Simulation summary

tetragonal MoRu (P4/mmm, No. 123)
functional: PET-OMat-S (machine-learned potential)
lowest optical phonon at the zone centre (negative if imaginary): 131.8 cm⁻¹

orthorhombic SnGeO4 (Cmmm, No. 65), shear strain of +1.5% between the [100] and [001] directions
functional: rigid-ion Morse (force field)
lowest optical phonon at the zone centre (negative if imaginary): 166.3 cm⁻¹

CdCl2 (R-3m), +2% uniaxial strain along [11-20], other dimensions held
functional: PBE+D3(BJ)
lowest optical phonon at the zone centre (negative if imaginary): 122.8 cm⁻¹
mean electronic relative permittivity: 3.434
long-wavelength refractive index (mean over directions): 1.853
observed: unstrained CdCl2 (R-3m): refractive index 1.714 (at 589 nm, least principal value)

Sb2WO6 (Aea2)
functional: MACE-MPA-0+D3(BJ) (machine-learned potential)
remark: doubtful: it relaxed to a cell whose proportions differ from the given one's by over 8%
lowest optical phonon at the zone centre (negative if imaginary): -54.60 cm⁻¹

rhombohedral CaCN2 (R-3m, No. 166), biaxial ε∥ = -0.5%, (0001) plane
functional: DFT-PBEsol
lowest optical phonon at the zone centre (negative if imaginary): 251.0 cm⁻¹
mean electronic relative permittivity: 3.466
long-wavelength refractive index (mean over directions): 1.862

cubic K3RbNa4Se4 (P-43m, No. 215)
functional: PET-OMat-S (machine-learned potential)
lowest optical phonon at the zone centre (negative if imaginary): 24.52 cm⁻¹

cubic Sb2Hf2O7 (Fd-3m, No. 227)
functional: DFT-PBEsol
lowest optical phonon at the zone centre (negative if imaginary): -215.7 cm⁻¹

monoclinic SnGe7Si4 (Cm, No. 8)
functional: MACE-MPA-0 (machine-learned potential)
lowest optical phonon at the zone centre (negative if imaginary): 70.79 cm⁻¹

SnSiO4 (Cmmm), -3% biaxial strain in the (001) plane, other dimensions held
functional: DFT-PBEsol
lowest optical phonon at the zone centre (negative if imaginary): 81.36 cm⁻¹
mean electronic relative permittivity: 3.883

tetragonal Al2AsSb (P-4m2, No. 115), -2% uniaxial deformation along [110]
functional: DFT-PBE
lowest optical phonon at the zone centre (negative if imaginary): 79.10 cm⁻¹

SnPbSSe (Pm)
functional: DFT (LDA)
lowest optical phonon at the zone centre (negative if imaginary): 29.13 cm⁻¹

cubic PdGeAs (F-43m, No. 216), lattice parameters set to NiGeAs values
functional: DFT (LDA)
lowest optical phonon at the zone centre (negative if imaginary): 200.2 cm⁻¹

orthorhombic LuTaO4 (Cmmm, No. 65)
functional: DFT-PBEsol
lowest optical phonon at the zone centre (negative if imaginary): -63.64 cm⁻¹
mean electronic relative permittivity: 5.074
long-wavelength refractive index (mean over directions): 2.252
observed: LuTaO4 (M'-type fergusonite, P2/a, P2/c): electronic permittivity 4.18 (ceramic, 300 K, infrared reflectivity fit)

trigonal Ga3AlP4 (P3m1, No. 156), lattice parameters set to Ga3AlAs4 values
functional: DFT (r2SCAN)
lowest optical phonon at the zone centre (negative if imaginary): 74.89 cm⁻¹

Sn3Ge4Si5 (P3m1)
functional: GFN1-xTB (tight binding)
lowest optical phonon at the zone centre (negative if imaginary): 21.97 cm⁻¹

AgPbN (P63mc)
functional: PET-OMat-S (machine-learned potential)
lowest optical phonon at the zone centre (negative if imaginary): -30.74 cm⁻¹

PbCuTe2 (P4/mmm)
functional: DFT (LDA)
lowest optical phonon at the zone centre (negative if imaginary): -58.87 cm⁻¹

trigonal CdCuO2 (P3m1, No. 156)
functional: PET-OMat-S (machine-learned potential)
lowest optical phonon at the zone centre (negative if imaginary): -110.6 cm⁻¹

tetragonal LiCaSb (P4/nmm, No. 129), biaxial ε∥ = +1%, (001) plane
functional: WC
lowest optical phonon at the zone centre (negative if imaginary): 79.11 cm⁻¹

hcp Ti
functional: PET-OMat-S (machine-learned potential)
lowest optical phonon at the zone centre (negative if imaginary): 154.6 cm⁻¹

tetragonal AlGaP2 (P-4m2, No. 115)
functional: GFN1-xTB (tight binding)
lowest optical phonon at the zone centre (negative if imaginary): 105.9 cm⁻¹

trigonal NbWAl2N4 (P3m1, No. 156)
functional: PET-MAD-S 1.6 (machine-learned potential)
lowest optical phonon at the zone centre (negative if imaginary): 49.96 cm⁻¹

orthorhombic GaAlSe3 (Pmn21, No. 31)
functional: DFT-PBEsol
lowest optical phonon at the zone centre (negative if imaginary): -52.95 cm⁻¹

orthorhombic HfTiO4 (Cmmm, No. 65)
functional: DFT-PBE
lowest optical phonon at the zone centre (negative if imaginary): -191.3 cm⁻¹

orthorhombic Fe2IrPtNi4 (Pmm2, No. 25)
functional: PET-OMat-S (machine-learned potential)
lowest optical phonon at the zone centre (negative if imaginary): 102.1 cm⁻¹

monoclinic PtCu2Al (P2/m, No. 10)
functional: EAM (force field)
remark: doubtful: it relaxed to a cell whose proportions differ from the given one's by over 8%
lowest optical phonon at the zone centre (negative if imaginary): 63.68 cm⁻¹

cubic Al3Sn (Pm-3n, No. 223)
functional: DFT-PBEsol
lowest optical phonon at the zone centre (negative if imaginary): -39.78 cm⁻¹

K2NaFeF6 double perovskite, lattice parameters set to Rb2NaFeF6 values
functional: MACE-MPA-0 (machine-learned potential)
lowest optical phonon at the zone centre (negative if imaginary): -37.28 cm⁻¹

cubic Ni3Mn (Pm-3m, No. 221), lattice parameters set to Be3Mn values
functional: DFT-PBEsol
lowest optical phonon at the zone centre (negative if imaginary): 322.5 cm⁻¹

hexagonal Nb2SeS (P-6m2, No. 187)
functional: DFT-PBE
lowest optical phonon at the zone centre (negative if imaginary): 143.1 cm⁻¹

hexagonal WMoTe4 (P-6m2, No. 187), at p = 3 GPa
functional: rev-vdW-DF2
lowest optical phonon at the zone centre (negative if imaginary): 32.89 cm⁻¹

trigonal Cd2SSe (P3m1, No. 156), +1% uniaxial deformation along [0001]
functional: MACE-MPA-0+D3(BJ) (machine-learned potential)
lowest optical phonon at the zone centre (negative if imaginary): 33.61 cm⁻¹